Simulation summary

Task: estimate the MACE-MPA-0+D3(BJ) (machine-learned potential) result for SnSi2GeO8 (C2, no. 5).
Answer: formation energy -2.32 eV per atom

Task: estimate the DFT-PBEsol result for C15 CaPt2 (Fd-3m).
Answer: atomic volume 18.3 Å^3/atom

Task: estimate the DFT-PBEsol result for tau-MnAl (P4/mmm, no. 123) (remark: doubtful: it includes the strain energy of another functional's geometry).
Answer: formation energy -0.22 eV per atom
Measurements on MnAl (phase not stated) find a formation enthalpy of -43.4 kJ/mol.

Q: What does DFT (LDA) give for Hf2ZrCr2N5 (R3m, no. 160)?
A: The near-Fermi-level density of states (DOS, window half-width ≈ 0.2 eV) is 0.427 states/eV per atom, the spin polarization near the Fermi level is 14.31 % and the largest local magnetic moment (spin contribution) is 1.913 μB.

Q: What does PET-OMAD-S+D3(BJ) (machine-learned potential) give for WMoS2Se2 (P3m1, no. 156) (+1% axial strain in the [11-20] direction)?
A: The atomic volume is 17.6 Å^3/atom.

Q: What does rVV10 give for MoWTe4 (C2/m, no. 12)?
A: The atomic volume is 26.6 Å^3/atom.

Task: estimate the DFT-PBEsol result for TaHf2NbGe4 (Pmmm, no. 47) (-1.2% equibiaxial strain in (001)).
Answer: atomic volume 17.1 Å^3/atom

Q: What does DFT-PBEsol give for Zr2NbRu3Si3 (Amm2) (-3% uniaxial strain along [010])?
A: The near-Fermi-level density of states (DOS, window half-width ≈ 0.2 eV) is 0.588 states/eV per atom, the energy relative to the unstrained structure is 10.81 meV per atom and the applied uniaxial stress (σ > 0 for tension) is -7.664 GPa.

Q: What does HSE06@PBE give for Mg5Zn2O7 (C2/m)?
A: The computed E_g^dir is 5.405 eV.

Q: What does DFT-PBE give for PtCo3SiS2 (R-3m, no. 166)?
A: The near-Fermi-level density of states (DOS, window half-width ≈ 0.2 eV) is 0.724 states/eV per atom, the spin polarization near the Fermi level is 1.61 % and the largest local magnetic moment (spin contribution) is 0.726 μB.

Task: estimate the PET-MAD-S 1.6 (machine-learned potential) result for SiSn (Pmma, no. 51) (+1.5% equibiaxial strain in (001)).
Answer: atomic volume 27.5 Å^3/atom

Q: What does MACE-MPA-0+D3(BJ) (machine-learned potential) give for Cu2InGaO4 (P-3m1, no. 164) (+2.4% equibiaxial strain in (0001))?
A: The lowest zone-center optical phonon frequency (negative if imaginary) is 38.87 cm-1.

Task: estimate the DFT-PBEsol result for YSc2N3 (P4/mmm, no. 123) (+1.5% equibiaxial strain in (100)).
Answer: unit-cell edge length c 13.99 angstrom, density ρ 4.873 g/cc, average nearest-neighbor distance 2.263 angstrom, minimum first-shell distance around Sc 2.203 angstrom, longest Sc–neighbour distance in the first coordination sphere 2.414 angstrom and ε_⊥ (normal to the (100) plane) -0.687 %

Task: estimate the mBJ result for Pb2BiTaO6 (R-3, no. 148) (+2% axial strain in the [11-20] direction).
Answer: computed E_g 2.72 eV

Task: estimate the DFT-PBE result for MoNi4 (I4/m).
Answer: atomic volume 11.7 Å^3/atom
Measurements on it find a volume of 11.66 Å³/atom (diffraction).

Q: What does PW91 give for Pt2GeSi (Pmc21, no. 26) (under biaxial strain of +2% in the (001) plane, other dimensions fixed)?
A: The near-Fermi-level density of states (DOS, window half-width ≈ 0.2 eV) is 0.256 states/eV per atom.

Task: estimate the DFT-PBEsol result for LiAsF6 (R-3, no. 148) (-1% axial strain in the [11-20] direction).
Answer: atomic volume 12.2 Å^3/atom

Q: What does DFT-PBE give for KCu4S3 (P4/mmm, no. 123)?
A: The atomic volume is 17.7 Å^3/atom.

Q: What does DFT-PBEsol give for a 2D sheet of CrI3?
A: The largest local magnetic moment (spin contribution) is 2.920 μB.

Task: estimate the DFT-PBE result for Nb5MoN6 (P-6m2, no. 187).
Answer: near-Fermi-level density of states (DOS, window half-width ≈ 0.4 eV) 0.195 states/eV per atom

Q: What does vdW-DF-cx give for SiC (P3m1, no. 156)?
A: The computed E_g is 0.00 eV.
In the lab, SiC (8-layer polytype, P63mc) shows a band gap of 2.8 eV (optical).

Q: What does MACE-MPA-0 (machine-learned potential) give for Al2GeSiO7 (Cm, no. 8)?
A: The shear modulus (VRH average) is 79.02 GPa, the VRH-averaged elastic modulus E is 203.7 GPa, the VRH Poisson's ratio is 0.289, the longitudinal sound speed in the polycrystalline material is 8.443 km s⁻¹, the speed of sound (shear waves, polycrystal) is 4.600 km s⁻¹ and the θ_D from elastic constants is 691.5 K.

Q: What does DFT-PBE give for MgCd3Zn2S6 (P3m1) (-0.75% uniaxial strain along [1-100])?
A: The computed E_g^dir is 1.332 eV.

Q: What does DFT-r2SCAN give for a 2D sheet of PbSnCl4 (uniaxial Δa/a_0 = +4%, with a the shortest lattice vector)?
A: The valence band maximum below the vacuum level is 6.98 eV.

Q: What does RPBE+D3 give for CeZn5 (P6/mmm, no. 191) (+1.2% equibiaxial strain in (11-20))?
A: The net spin moment is 0.13 μB per atom.

Q: What does DFT-PBE give for Ga3Al3Sb3Bi2As (Cm, no. 8) (under 6 GPa) (remark: doubtful)?
A: The electron effective mass m* is 0.15 m_0.

Task: estimate the DFT-r2SCAN result for NaLuS2 (R-3m) (+2.4% shear strain between [1-100] and [11-20]) (remark: without LO-TO splitting).
Answer: maximum zone-center phonon frequency (no LO-TO splitting) 290 cm-1

Q: What does PBE+D3(BJ) give for WSSe (P-6m2, no. 187) (+1.5% equibiaxial strain in (0001))?
A: The unit cell dimension a is 3.261 angstrom, the unit-cell edge length c is 24.79 angstrom, the density ρ is 8.579 g/cc, the average nearest-neighbor distance is 2.471 angstrom, the minimum first-shell distance around W is 2.423 angstrom and the longest W–neighbour distance in the first coordination sphere is 2.538 angstrom.

Task: estimate the DFT (LDA) result for Bi2Te3-type In2Te3.
Answer: near-Fermi-level density of states (DOS, window half-width ≈ 0.2 eV) 0.272 states/eV per atom and ΔE relative to Imm2 -19.52 meV per atom

Task: estimate the DFT-PBEsol result for CuGaS2 (P3m1, no. 156) (-1% equibiaxial strain in (0001)).
Answer: near-Fermi-level density of states (DOS, window half-width ≈ 0.2 eV) 0.110 states/eV per atom, energy relative to the unstrained structure 1.871 meV per atom and half-trace of the in-plane stress tensor (compression negative) -1.558 GPa

Task: estimate the MEAM (force field) result for hcp Fe (P63/mmc) (+1% biaxial strain in the (0001) plane).
Answer: lowest zone-center optical phonon frequency (negative if imaginary) 131.6 cm-1

Task: estimate the mBJ result for TiSi4C5 (R3m, no. 160) (under biaxial strain of +2% in the (0001) plane, other dimensions fixed).
Answer: electron effective mass m* 0.76 m_0